First-principles data

compound	symmetry	system	measured	theory	remark	heat of formation [eV/atom]
tetragonal GaBP2	P-4m2, tetragonal	-	-	SevenNet-0 (machine-learned potential)	-	-0.26
hexagonal PtNi	P-6m2, hexagonal	-	PtNi (P4/mmm): formation enthalpy = -19 kJ/mol, or -0.096 eV/atom (298 K, calorimetry)	PET-OMat-S (machine-learned potential)	-	-0.02
GeSSe	-	isolated sheet	-	DFT (PBE)	-	-0.16
cubic CoNi	Pm-3m, cubic	-	-	PET-OMat-S (machine-learned potential)	-	0.15
monoclinic ordered Sn0.5Si0.5O2	P21, monoclinic	-	-	MACE-MPA-0 (machine-learned potential)	-	-2.23
eta-Cu2In	P63/mmc	-	formation enthalpy = -24 kJ/mol (η)	vdW-DF	doubtful: it includes the strain energy of another functional's geometry	0.20
B4NP2As	Amm2	-	-	DFT (PBE)	-	-0.12
rhombohedral WTiC2	R-3m, rhombohedral	-	-	DFT-LDA	-	-0.53
orthorhombic Pr2Fe3Ga9	Cmcm, orthorhombic	-	-	DFT (PBE)	-	-0.34
trigonal ordered In0.5Ga0.5Sb	P3m1, trigonal	-	-	WC	-	-0.07
orthorhombic ordered Sc0.6In0.4N	Immm, orthorhombic	-	-	MACE-MPA-0 (machine-learned potential)	-	-1.04
rhombohedral Sn4GeSTe4	R3m, rhombohedral	-	-	DFT (PBE)	-	-0.25